DFT results

At the EAM (force field) level, TaMoCo6 (space group P4/mmm, #123) (+3% biaxial strain in the (001) plane) shows an atomic volume of 12.3 Å3/atom.

According to PBEsol, VNbO4 (space group I-4m2) (-0.5% biaxial strain in the (001) plane) has a mean density of states in a window of roughly ±0.2 eV centred on EF of 0.534 states/eV per atom, a near-EF spin polarization of 88.98 %, a largest single-site spin moment (m_max) of 1.649 μ_B, an E(ε) − E(0) of 0.246 meV atom⁻¹ and a ⟨σ∥⟩ (tension positive) of -1.278 GPa.

According to HSE06@PBE, WSSe (space group P-6m2, #187) (at 3 GPa) has a calculated electronic band gap of 0.82 eV. In experiments on WSSe (P3m1), the optical gap is 1.84 eV (film, 1 layer, photoluminescence band centre).

At the PBEsol level, Al3P2As (space group P3m1) (remark: doubtful: it includes the strain energy of another functional's geometry) shows a ΔHf of -0.52 eV atom⁻¹.

According to PBE, ordered GeS0.2Te0.8 (space group I4/mmm, #139) has a mass per unit volume of 5.794 g/cm^3, an average nearest-neighbor distance of 2.849 Å, a unit-cell edge length a of 4.192 Å, a c lattice constant of 29.54 Å and an average distance from the Ge site to its 6 nearest neighbors of 2.964 Å.

At the PBE level, GeTiO4 (space group P-421m, #113) shows an average electron effective mass of 1.45 m_0.

At the PET-OMAD-S (machine-learned potential) level, Na8IrPtO8 (space group P4/m) shows an atomic volume of 13.2 Å3/atom.

At the PBEsol level, W3TaGeSi7 (space group Cm, #8) shows a ΔHf of -0.42 eV atom⁻¹.

At the SevenNet-0 (machine-learned potential) level, Ca3FeN3 (space group P63/m, #176) (+0.5% biaxial strain in the (0001) plane) shows an atomic volume of 16.1 Å3/atom.

According to PBEsol, CaMn3Te4 (space group P-3m1, #164) (remark: not the ground state) has a mean density of states in a window of roughly ±0.2 eV centred on EF of 0.741 states/eV per atom, a near-EF spin polarization of -3.81 % and a largest single-site spin moment (m_max) of 3.805 μ_B.

At the PBEsol level, ordered RuSn0.5Si0.5 (space group P-6m2, #187) shows a calculated electronic band gap of 0.00 eV.

According to PBEsol, GeFe2O4 (space group Fd-3m, #227) (-0.75% biaxial strain in the (111) plane) has a unit-cell edge length a of 8.331 Å, a mass per unit volume of 5.707 g/cm^3, an average nearest-neighbor distance of 1.873 Å, a smallest first-neighbour distance of oxygen of 1.785 Å and a longest O–neighbour distance in the first coordination sphere of 1.786 Å. When unstrained GeFe2O4 (spinel, Fd-3m) is measured, the density is 5.55 g/cm³. When unstrained GeFe2O4 (spinel, Fd-3m) is measured, a = 8.411 Å.